| Compound | Symmetry | System | Functional | Mean atomic volume [Å³/atom] | experiment |
|---|---|---|---|---|---|
| orthorhombic ordered AlP₀.₂₅As₀.₇₅ | Pmm2 | -1.6% isotropic strain within the (001) plane | r2SCAN | 21.9 | - |
| fluorite CdF₂ | - | - | MACE-MPA-0 (machine-learned potential) | 13.8 | volume = 13.03 Å³/atom (diffraction) |